Compound & Symmetry & measured & Functional & Result \\
\hline
Cs$_2$NpBr$_2$Cl$_4$ & I4/mmm & - & r2SCAN+rVV10 & effective valence band density of states (300 K) 5.8e+20 cm^-3; VB1–VB2 splitting in the spin channel of the VBM 0.00 eV; energy separation between the spin-up and spin-down valence-band maxima 0.84 eV \\
Sr₂RuSbO₆ & P2₁/c, no. 14 & - & r2SCAN & mean Sr Bader volume 15.5 Å3; mean Ru Bader volume 12.0 Å3; mean Sb Bader volume 8.9 Å3; mean O Bader volume 12.5 Å3 \\
Pd$_3$CuSb & P2$_1$/m & - & r2SCAN & optical reflectivity R at 450 nm 50 %; optical reflectivity R at 550 nm 57 %; optical reflectivity R at 633 nm 60 %; optical reflectivity R at 650 nm 61 % \\
H$_2$S & Pbcm & H2S (P42): volume = 15.50 Å³/atom (diffraction) & r2SCAN+rVV10 & V/N 14.0 Å^3/atom \\